Computed values

According to LAK, Al3GaAs2P2 (No. 6) has a volume of 22.2 Å³/atom.
At the r2SCAN level, Li3TaNb2Co3Al3 (Cc) shows a volume of 13.4 Å³/atom.
According to mBEEF, Sn7S6Se (No. 148) has a calculated band gap of 0.00 eV.
At the SCAN level, SnGe2Si3N8 (No. 6) shows a hole mass (harmonic mean over directions) of 1.373 m_e.
According to rev-vdW-DF2, Cr2S2ClI (No. 25) has a net moment of 1.00 μB/atom.
According to HSE06, InTlF6 (No. 148) has an energy of formation of -2.25 eV/atom.
At the PBEsol+D3(BJ) level, NaP3O4Br2 (No. 38) shows a volume of 13.8 Å³/atom.
At the vdW-DF3-opt1 level, tetragonal Mo2B (I4/mcm) (+1% uniaxial strain along [001], other dimensions held) shows a density of states within about 0.2 eV of the Fermi level of 0.709 states/eV per atom.
According to HSE06, CsSbTe2 (R3m) has a volume of 39.4 Å³/atom.
At the PBEsol level, Ni4PdCo3 (No. 12) (-2% equibiaxial strain in (100)) shows a net moment of 0.99 μB/atom.
According to PBEsol+DMFT, Pb2AgCu3S4Se2 (No. 1) has a largest lasting moment of a d shell in the paramagnet of 0.030 μB, a largest instantaneous moment of a d shell of 0.438 μB and a mass enhancement of the quasiparticles of 1.011.
According to r2SCAN, ZnCd3Mg2O6 (No. 10) (ε = -1.5% along [010], all other strain components zero) has a mean electron mass of 0.22 m_e.
At the rev-vdW-DF2 level, ZrHf2S4Te2 (No. 164) shows a density of states within about 0.2 eV of the Fermi level of 0.261 states/eV per atom.
At the r2SCAN level, Hf3ZrC2 (Pm) shows a density of states within about 0.2 eV of the Fermi level of 0.557 states/eV per atom.
At the PBEsol level, BiY2S2 (No. 139) shows an energy of formation of -1.36 eV/atom.
At the HSE06 level, beta-GaCo (uniaxial [001] strain of +1.2%) shows a calculated band gap of 0.00 eV.
According to PBEsol, Al3CuNi3 (No. 160) has a density of states within about 0.2 eV of the Fermi level of 0.940 states/eV per atom.
At the r2SCAN level, Cd2Na2PSb (No. 160) shows a shear modulus (Hill average) of 21.64 GPa, a Young's modulus (Hill average) of 55.54 GPa, an elastic constant C11 of 67.52 GPa, an elastic constant C12 of 32.18 GPa, an elastic constant C13 of 26.56 GPa and an elastic constant C33 of 78.35 GPa.
At the vdW-DF-C09 level, GaIr4La2Ge3 (No. 115) (using the La2Ir4GaSi3 cell parameters) shows a density of states within about 0.2 eV of the Fermi level of 0.594 states/eV per atom.
According to r2SCAN, PbGe7SeTe7 (No. 8) (ε = -4.5% along [100], all other strain components zero) has a hole mass (harmonic mean over directions) of 0.167 m_e, an energy relative to the unstrained cell of 6.963 meV/atom and a uniaxial stress, positive in tension of -1.772 GPa.
At the r2SCAN level, A15 Ta3Au (Pm-3n) (-2% biaxial strain in the (111) plane) shows a volume of 17.5 Å³/atom. In experiments on unstrained Ta3Au (Pm-3n), the volume is 17.78 Å³/atom (diffraction).
According to PBEsol, Pt2CoSc3 (No. 123) has a lattice constant a of 3.223 Å, a lattice constant c of 9.518 Å, a density of 9.808 g/cm³, a mean distance to the nearest neighbour of 2.762 Å, a shortest distance from Sc to its first shell of neighbours of 2.726 Å and a longest distance from Sc to its first shell of neighbours of 3.264 Å.
According to r2SCAN, Sr3AsClBr2 (No. 123) (-1% equibiaxial strain in (001)) has a hole mass (harmonic mean over directions) of 0.413 m_e, an energy relative to the unstrained cell of 2.240 meV/atom and a mean in-plane stress, positive in tension of -0.969 GPa.
At the HSE06 level, In2Au4SbBi (No. 67) shows a calculated band gap of 0.00 eV.